Within PBE0@PBE, hafnium zirconate (HfZrO$_{4}$) (P2$_{1}$, #4) (+3.6% equibiaxial strain in (010)) is found to have a computed lowest direct bandgap of 6.565 eV.
Hf$_{3}$GeO$_{8}$ (P$\bar{4}$3m, #215) (-2% equibiaxial strain in (111)) was studied in PBE, where its computed lowest direct bandgap equals 4.410 eV.
BaPbHf2O6 (P4/mmm) was studied in HSE06@PBE, where its computed lowest direct bandgap equals 4.952 eV.
Within PBE0, Hg$_{4}$SSe$_{2}$Te (P3m1, #156) (remark: doubtful: the k-mesh, or the interpolation on it, may be too coarse) is found to have a computed lowest direct bandgap of 0.702 eV.
gallium(III) antimonide (GaSb) (uniaxially strained by +1.5% along [111]) was studied in GW (G0W0@PBE), where its computed lowest direct bandgap equals 0.920 eV. As measured, unstrained GaSb (sphalerite, F-43m) has a band gap of 0.72 eV.
Within HSE06@PBE, Sn4S5Se3 (Cm) (+1.6% uniaxial strain along [100], other dimensions held) is found to have a computed lowest direct bandgap of 1.230 eV. In experiments on unstrained SnS1.25Se0.75 (alloy, P-3m1), the optical gap is 1.71 eV (300 K, piezoreflectance).
Within GW (G0W0@PBE), cubic double perovskite barium zinc tungstate is found to have a computed lowest direct bandgap of 4.443 eV.
A two-dimensional crystal of tungsten(IV) sulfide (WS$_{2}$) (both in-plane lattice constants changed by +1%) was studied in HSE06, where its computed lowest direct bandgap equals 2.118 eV.
Within GW (G0W0@PBE), Li3Bi (P63/mmc) (+1.6% uniaxial strain along [11-20]) is found to have a computed lowest direct bandgap of 1.430 eV.
Within optB88-vdW, Ga$_{5}$P$_{4}$As (Imm2, #44) (with the lattice vectors of Al$_{5}$P$_{4}$As) is found to have a computed lowest direct bandgap of 1.097 eV. Experimentally, GaP0.8As0.2 (alloy, F-43m) has a smallest direct gap of 2.44 eV (polycrystal, 1e+17 carriers per cm³, 300 K, electroreflectance).
GeSi$_{2}$ (I$\bar{4}$m2, #119) (-0.5% equibiaxial strain in (001)) was studied in HSE06, where its computed lowest direct bandgap equals 1.230 eV.
A two-dimensional crystal of molybdenum(IV) selenide (MoSe$_{2}$) (both in-plane lattice constants changed by -1.5%) was studied in HSE06, where its computed lowest direct bandgap equals 2.090 eV.
Within HSE06, SiGe$_{5}$N$_{8}$ (Pm, #6) is found to have a computed lowest direct bandgap of 3.664 eV.
Ga$_{2}$AlAs$_{3}$ (P$\bar{4}$m2, #115) (+1.5% equibiaxial strain in (110)) was studied in r²SCAN0, where its computed lowest direct bandgap equals 2.391 eV.
Within GW (G0W0@PBE), BaCa$_{2}$S$_{3}$ (P$\bar{3}$m1, #164) is found to have a computed lowest direct bandgap of 3.997 eV.
Within PBEsol, CdHgZnTe$_{3}$ (Cm, #8) is found to have a computed lowest direct bandgap of 0.247 eV.